First-principles data

DFT-r2SCAN predicts that CoFe2 (P-3m1) (+1.5% biaxial strain parallel to (0001)) has an a of 4.069 Å, a unit-cell parameter c of 4.890 Å, a density of 8.082 g/cc, a ⟨d_NN⟩ of 2.445 Å, a minimum distance from Fe to its nearest neighbors of 2.444 Å and a longest Fe–neighbour distance in the first coordination sphere of 2.489 Å.

In experiments on unstrained Ti3C2Ge (P63/mmc), a = 3.084, c = 17.8 Å (powder, energy-dispersive XRD) and the density is 5.55 g/cm³. DFT-r2SCAN predicts that Ti3C2Ge (P63/mmc) (-1.6% biaxial strain in the (0001) plane) has an a of 3.041 Å, a unit-cell parameter c of 17.96 Å, a density of 5.547 g/cc, a ⟨d_NN⟩ of 2.200 Å, a minimum distance from C to its nearest neighbors of 2.071 Å and a longest C–neighbour distance in the first coordination sphere of 2.178 Å.

When CoSi (P213) is measured, a = 4.447 Å (FeSi type (B20), X-ray diffraction) and the density is 6.57 g/cm³. DFT-r2SCAN gives ε-cobalt monosilicide an a of 4.383 Å, a density of 6.865 g/cc, a ⟨d_NN⟩ of 2.293 Å, a minimum distance from Co to its nearest neighbors of 2.293 Å and a longest Co–neighbour distance in the first coordination sphere of 2.696 Å.

DFT-HSE06 predicts that Cs3PS3 (R3m) has an a of 11.15 Å, a unit-cell parameter c of 6.926 Å, a density of 3.514 g/cc and a ⟨d_NN⟩ of 2.700 Å.

r2SCAN+D3(BJ) gives Mo2S5Te3Ti2 (P3m1) (uniaxial strain ε = +2.25% along [1-100]) an a of 3.420 Å, a unit-cell parameter c of 25.77 Å, a density of 5.370 g/cc, a ⟨d_NN⟩ of 2.495 Å, a minimum distance from Mo to its nearest neighbors of 2.426 Å and a longest Mo–neighbour distance in the first coordination sphere of 2.728 Å.

DFT-r2SCAN predicts that In2Ga2As3Sb (P3m1) (+0.5% biaxial strain in the (0001) plane) has an a of 4.250 Å, a unit-cell parameter c of 14.02 Å, a density of 5.420 g/cc, a ⟨d_NN⟩ of 2.558 Å, a minimum distance from As to its nearest neighbors of 2.472 Å and a longest As–neighbour distance in the first coordination sphere of 2.633 Å.

DFT-r2SCAN predicts that MgIn2Se4 (I-42m) has an a of 5.816 Å, a unit-cell parameter c of 11.89 Å, a density of 4.705 g/cc and a ⟨d_NN⟩ of 2.591 Å.

DFT-r2SCAN gives HfZrTiN3 (P-3m1) an a of 3.161 Å, a unit-cell parameter c of 15.38 Å, a density of 8.976 g/cc and a ⟨d_NN⟩ of 2.205 Å.